Computed values

- orthorhombic Hf2Ir5Si3 (Cmc2_1, orthorhombic): r²SCAN formation energy -0.92 eV per atom
- cubic Sc2MnH6 (Fm-3m, cubic), temperature: 300, mass of: H, mass: 16.0: Boltzmann equation in r2SCAN, with H's mass set to 16 (remark: without scattering by electrons or spins; metallic, and in good metals electrons carry most of the heat; the lattice part leaves out scattering by electrons, so may be too high) κL along b at room temperature (r2SCAN, phonon BTE, modified mass for one element) 3.54 W m-1 K-1, r²SCAN Boltzmann transport lattice thermal conductivity κ_lat along c at room temperature with an artificial mass for one element 3.54 W m-1 K-1
- monoclinic TlCuTiSe3 (P2_1/m, monoclinic): HSE formation energy -0.86 eV per atom
- berndtite (tin(IV) sulfide) (P-3m1, trigonal): r2SCAN+rVV10 κL along the highest-κ direction at room temperature (r2SCAN, BTE) 16.11 W m-1 K-1
- monoclinic Al4TiO8 (C2/m, monoclinic): r2SCANh (remark: without LO-TO splitting) top zone-centre optical mode 909 cm⁻¹
- ZrCu8In3 (R3m): r2SCAN+rVV10 plasma frequency anisotropy ωp,mid/ωp,max along the principal axes 0.99, planar-surface αs 32 %, luminous transmittance in daylight (200 nm film) 0.00 %, −Re(ε)/Im(ε) at a wavelength of 555 nm 0.48, 555 nm reflectivity 65 %, polarised reflectance contrast ΔR at 555 nm 9 points
- tetragonal Fe4CoSiB2 (I4/mcm, tetragonal): r²SCAN V/N 9.7 Å³ per atom
- Ba3MgNb2O9 (P-3m1): r²SCAN total magnetic moment per atom 0.00 μB per atom
- Zr2CN (R-3m): r²SCAN V/N 12.6 Å³ per atom
- rhombohedral Bi3InSe6 (R3m, rhombohedral): HSE computed E_gap 0.82 eV; vs expt.: Bi1.5In0.5Se3 (alloy, R-3m): band gap 0.6 eV (film, optical)
- tetragonal Nb2Se (P4/nmm, tetragonal): r2SCAN+rVV10 density 7.71 g/cm^3, decomposition energy (negative if stable) 7 meV/atom, cohesive energy 6.04 eV per atom, N(EF) 0.61 per eV per atom
- triclinic Ag2CuAsO4 (P1, triclinic): DD-r2SCANH with spin-orbit coupling DD-r2SCANH minimum direct gap minus fundamental gap 0.57 eV
- tetragonal NaBiTe2 (I4_1/amd, tetragonal): r2SCAN+rVV10 total magnetic moment per atom 0.00 μB per atom
- rhombohedral CsK(BH4)2 (R-3m, rhombohedral): r²SCAN V/N 14.0 Å³ per atom
- tetragonal Y3RuCu2 (P4/mmm, tetragonal): r²SCAN B0 86 GPa
- orthorhombic ordered Hg0.25Zn0.75S (Pmn2_1, orthorhombic): r²SCAN V/N 21.0 Å³ per atom